{"compound": "Ni6Sn4C", "space_group": "#194", "method": "PBE", "V/N [Å³/atom]": 15}
{"compound": "ZrSi2N4", "space_group": "Pm", "method": "MACE-MPA-0 (machine-learned potential)", "V/N [Å³/atom]": 12}
{"compound": "Fe6GaSn", "space_group": "P-6m2", "system": "no spin", "method": "PBE", "V/N [Å³/atom]": 12}
{"compound": "chalcopyrite ZnSnP2", "space_group": "I-42d", "method": "PET-OMat-S (machine-learned potential)", "V/N [Å³/atom]": 23}
{"compound": "Ba4HfO6", "space_group": "R-3c", "system": "-0.5% biaxial strain in the (0001) plane", "method": "PBE", "V/N [Å³/atom]": 18}
{"compound": "GeSi2N4", "space_group": "#11", "system": "at p = 5 GPa", "method": "GFN1-xTB (tight binding)", "V/N [Å³/atom]": 12}
{"compound": "HfZr5N6", "space_group": "#12", "system": "+1% equibiaxial strain in (100)", "method": "PET-OMAD-S (machine-learned potential)", "V/N [Å³/atom]": 12}
{"compound": "cobalt monogermanide", "space_group": "#221", "method": "PET-OMat-S (machine-learned potential)", "V/N [Å³/atom]": 13}
{"compound": "Ge3Si2C3", "space_group": "P3m1", "method": "PBEsol", "V/N [Å³/atom]": 14}
{"compound": "bct tin", "space_group": "#139", "method": "LDA", "V/N [Å³/atom]": 26, "expt.": "volume = 29.51 Å³/atom (diffraction)"}
{"compound": "LiAgSn2", "space_group": "#164", "method": "PBE", "V/N [Å³/atom]": 23}
{"compound": "BaPtP", "space_group": "#198", "system": "+3% [111] uniaxial strain", "method": "r²SCAN", "V/N [Å³/atom]": 24}
{"compound": "TiTaVSi6", "space_group": "#3", "system": "-2% equibiaxial strain in (001)", "method": "SCAN", "V/N [Å³/atom]": 13}
{"compound": "AuAg9In2", "space_group": "#65", "system": "-0.8% [100] uniaxial strain", "method": "PBEsol", "V/N [Å³/atom]": 17}
{"compound": "B2 HfRu", "space_group": "#221", "system": "-3% equibiaxial strain in (110)", "method": "MACE-MPA-0 (machine-learned potential)", "V/N [Å³/atom]": 17, "expt.": "unstrained HfRu (Pm-3m): volume = 16.90 Å³/atom (diffraction)"}
{"compound": "Nb2PtPdSi2", "space_group": "Pmn21", "method": "PBEsol", "V/N [Å³/atom]": 15}
{"compound": "IrC", "space_group": "#62", "method": "PET-OMAD-S (machine-learned potential)", "remark": "doubtful: it relaxed to a cell whose proportions differ from the given one's by over 8%", "V/N [Å³/atom]": 12}
{"compound": "HAlO2", "space_group": "#59", "method": "PBEsol+D3(BJ)", "V/N [Å³/atom]": 8, "expt.": "HAlO2 (Pnma): volume = 7.38 Å³/atom (diffraction)"}
{"compound": "Hf5S6Se2Te2", "space_group": "#8", "system": "+2% [100] uniaxial strain", "method": "PBE+D3(BJ)", "V/N [Å³/atom]": 24}
{"compound": "CrSO6", "space_group": "P4mm", "method": "PBEsol", "V/N [Å³/atom]": 12}
{"compound": "rocksalt lanthanum nitride", "system": "+3% equibiaxial strain in (001)", "method": "PBEsol", "V/N [Å³/atom]": 19, "expt.": "unstrained LaN (Fm-3m): volume = 18.62 Å³/atom (diffraction)"}
{"compound": "ordered InCl0.5I0.5", "space_group": "#38", "method": "rVV10", "V/N [Å³/atom]": 35}
{"compound": "Nb2Mo2SSe7", "space_group": "#156", "system": "+1% equibiaxial strain in (0001)", "method": "GFN1-xTB (tight binding)", "V/N [Å³/atom]": 19}
{"compound": "Ge2Sc2O5", "space_group": "#164", "method": "r2SCAN+rVV10", "V/N [Å³/atom]": 13}
{"compound": "Ba2TiVS6", "space_group": "#164", "system": "+1.5% equibiaxial strain in (11-20)", "method": "CHGNet 0.3.0 (machine-learned potential)", "V/N [Å³/atom]": 23}
{"compound": "Se5O", "space_group": "#5", "method": "MACE-MPA-0+D3(BJ) (machine-learned potential)", "V/N [Å³/atom]": 27}
{"compound": "iron tetraboride", "space_group": "#58", "system": "+1.5% equibiaxial strain in (010)", "method": "PBEsol", "V/N [Å³/atom]": 7, "expt.": "unstrained FeB4 (Pnnm): volume = 7.28 Å³/atom (diffraction)"}
{"compound": "Ca3AsSb", "space_group": "#221", "system": "+1.2% [110] uniaxial strain", "method": "PET-OMat-S (machine-learned potential)", "V/N [Å³/atom]": 33}
{"compound": "ordered CdS0.75Te0.25", "space_group": "#156", "method": "PBEsol", "V/N [Å³/atom]": 27}
{"compound": "AgPd6AuSn4", "space_group": "#164", "system": "at p = 3 GPa", "method": "PBE", "V/N [Å³/atom]": 17}
{"compound": "rubidium tetrachloropalladate", "space_group": "#123", "system": "+0.8% equibiaxial strain in (001)", "method": "PBE", "V/N [Å³/atom]": 34}
{"compound": "TaNb2CO2", "space_group": "#8", "method": "PBE", "V/N [Å³/atom]": 11}